First-principles data

* hexagonal CoCuSn (P6₃/mmc): DFT-PBEsol heat of formation 0.11 eV atom⁻¹
* (001) monoclinic CoPtGeSi surface (P2₁), 16.5 Å slab: DFT-PBEsol surface energy 1.10 J m-2
* rutile MgF2 (P42/mnm): DFT-PBE theoretical VBM–CBM gap 6.85 eV; vs lab value: band gap = 12.0 eV
* Ge2Si (Imma), (100) surface, 4.0 Å film, hydrogen-capped: PET-OMAD-S (machine-learned potential) surface energy referenced to the bulk and molecular H₂ 0.247 J m-2
* Al4As3PO16 (I-4): DFT-PBEsol effective mass of electrons 0.64 m0
* orthorhombic Ag₆Pb₆Au₂BiSb (Amm2): revPBE (remark: doubtful: it includes the strain energy of another functional's geometry) E_mix (ref. Ag₃Pb₃AuSb and Ag₃Pb₃AuBi, both Pmm2) 1.629 meV per atom
* cubic CoZrF₆: DFT-r2SCAN a-axis length 8.050 Å; vs lab value: a = 7.989 Å (diffraction)
* cubic MgCNi₃ (Pm3̄m), S substitutional on C (SC), substituted fraction x = 1/8: DFT-r2SCAN (remark: doubtful: it includes the strain energy of another functional's geometry) substitution energy -0.58 eV
* (100) tetragonal ordered PbS₀.₅Se₀.₅ surface (P4/nmm), 4.3 Å slab: DFT-PBEsol average nearest-neighbor distance 2.753 Å, film thickness t from the outermost nuclear positions 2.156 Å, smallest interatomic separation 2.703 Å
* ilmenite-type NaNbO3 (R-3): DFT-PBE bulk modulus B 78 GPa; vs lab value: NaNbO3 (Pbcm): bulk modulus = 157.5 GPa (298 K)
* monoclinic Sc₂InN₃ (P2₁/m): DFT-PBE theoretical minimum vertical band gap 1.301 eV
* hexagonal Be₃Mg (P6̄m2): DFT-r2SCAN single-crystal elastic constant C33 219.1 GPa, single-crystal elastic constant C44 96.50 GPa
* monoclinic In₂Al₂AsSb₃ (Pm), Te substitutional on As (TeAs) (site 1 of 2), substituted fraction x = 1/4: DFT-r2SCAN a-axis length 8.953 Å, b 4.456 Å, unit cell dimension c 12.50 Å, average nearest-neighbor distance at the 4-coordinate dopant site 2.853 Å, volumetric strain based on volume per atom 2.490 %
* (010) orthorhombic AgTlSe surface (Pnma), 4.7 Å slab: PET-OMAD-S (machine-learned potential) surface energy 0.28 J m-2
* (010) monoclinic CaSc₂ZrO₆ surface (P2₁/c), 10.3 Å slab: DFT-PBE (remark: doubtful: it includes the strain energy of another functional's geometry) surface energy 0.42 J m-2
* trigonal ordered Ge₀.₈₇₅Si₀.₁₂₅ (P3m1), P substitutional on Si (PSi), substituted fraction x = 1/4: DFT-PBE a-axis length 4.062 Å, unit cell dimension c 13.19 Å, average nearest-neighbor distance at the 4-coordinate dopant site 2.482 Å, volumetric strain based on volume per atom 0.375 %
* MnFe2Ni3 (Pmmm): MEAM (force field) bulk modulus B 174 GPa
* monoclinic ordered Sb₂S₁.₅Te₁.₅ (C2/m): PBE+D3(BJ) average interlayer spacing 9.585 Å
* monoclinic B₄PN₃ (Cm): DFT (LDA) bulk modulus B 297 GPa
* (0001) trigonal Te surface (P3₂21), 9.9 Å slab: r2SCAN+rVV10 theoretical VBM–CBM gap 0.00 eV; vs lab value: bulk Te (P3121): band gap = 0.33 eV (298 K)
* (101̄0) hexagonal close-packed Ni surface, 8.6 Å slab: DFT-PBE average nearest-neighbor distance 2.435 Å, film thickness t from the outermost nuclear positions 6.926 Å, smallest interatomic separation 2.411 Å
* LaNiBN (P4/nmm): DFT-PBE a-axis length 3.750 Å, unit cell dimension c 7.453 Å; vs lab value: a = 3.727 Å (tetragonal)
* LaYO3 (P21/m), (010) surface, 3.8 Å film: DFT-r2SCAN (remark: doubtful: it includes the strain energy of another functional's geometry) surface energy 1.08 J m-2
* rhombohedral Bi (R3̄m): BLYP (remark: doubtful) electronic density of states near the Fermi level (within about 0.2 eV) 0.065 states/eV per atom
* wurtzite GaP (P63mc), (11-20) surface, 5.7 Å film: WC CBM depth below vacuum 4.62 eV; vs lab value: GaP (F-43m): electron affinity = 4 eV (300 K)
* CrB4 (Immm): DFT (LDA) theoretical VBM–CBM gap 0.00 eV
* CoAgAl2 (P4/mmm), under -3% of biaxial strain in the (001) plane (on the ordered crystal's own axes): DFT-PBEsol electronic density of states near the Fermi level (within about 0.4 eV) 0.405 states/eV per atom, spin polarization P close to the Fermi level 9.39 %, largest local spin magnetic moment μ_spin 0.372 Bohr magnetons
* hexagonal Ni₂CuIn (P6̄m2): PET-OMat-S (machine-learned potential) cell volume per atom 15.5 Å³/atom
* (001) tetragonal LaNbO₄ surface (I4₁/a), 5.9 Å slab: DFT (LDA) CBM depth below vacuum 3.08 eV
* tetragonal Ba₂Ca₂HfTi₃O₁₂ (P4̄): MACE-MPA-0 (machine-learned potential) (remark: doubtful: the cell and its end members may not have kept one structure) E_mix (ref. BaCaTi₂O₆ and BaCaHf₂O₆, both I4̄2m) 5.838 meV per atom
* ZnBi (Pbca), (001) surface, 4.1 Å film: DFT-r2SCAN (remark: doubtful: it includes the strain energy of another functional's geometry) surface energy 0.29 J m-2
* triclinic Mg₃ZnSe₃Te (P1): DFT (LDA) (remark: doubtful) hole conductivity effective mass (directional harmonic mean) 0.437 m0